Within LDA, BC8 elemental silicon (-1.5% biaxial strain in the (001) plane) is found to have a lowest optical phonon at the zone centre (negative if imaginary) of 155.1 cm⁻¹.
Within GFN1-xTB (tight binding), In$_{3}$P$_{2}$As (P3m1) (remark: without LO-TO splitting) is found to have a highest zone-center phonon of 337 cm-1.
Nb$_{2}$AsP (Imm2) (+0.5% uniaxial strain along [100]) was studied in GGA-PBE, where its longest distance from As to its first shell of neighbours equals 2.631 Å and its mean transverse strain equals -0.156 %.
Within GGA-PBE, tungsten monophosphide (P6$_{3}$mc) is found to have a volume of 16 Å³/atom. In the lab, WP (Pnma) shows a volume of 14.39 Å³/atom (diffraction).
hcp Sc (P63/mmc) was studied in GGA-PBE, where its density of states within about 0.2 eV of the Fermi level equals 2.021 states/eV per atom.
Within GGA-PBEsol, SnSiO4 (I41md) (-2.4% biaxial strain in the (001) plane) is found to have a hole mass (harmonic mean over directions) of 1.277 m_e, an energy relative to the unstrained cell of 13.88 meV/atom and a mean in-plane stress, positive in tension of -9.238 GPa.
Within HSE, hexagonal gadolinium sesquioxide (P$\bar{3}$m1) (-1% biaxial strain in the (0001) plane) is found to have a magnetic moment of 2.8 μB/atom.
ilmenite-type MgSnO3 (R-3) was studied in r2SCAN+D3(BJ), where its bulk modulus equals 164 GPa.
ScTaO4 (Cmc21) (at 5 GPa) was studied in r²SCAN (remark: doubtful), where its hole mass (harmonic mean over directions) equals 2.467 m_e.
intermetallic LiPt$_{7}$ (Fm$\bar{3}$m) (+0.8% uniaxial strain along [110]) was studied in GFN1-xTB (tight binding), where its volume equals 16 Å³/atom. As measured, unstrained LiPt7 (Fm-3m) has a volume of 14.41 Å³/atom (diffraction).
Within PBE+U, Ca2CoReO6 (P21/c) is found to have a volume of 12 Å³/atom.
SnSi$_{2}$O$_{6}$ (C222) was studied in r²SCAN, where its calculated band gap equals 4.0 eV.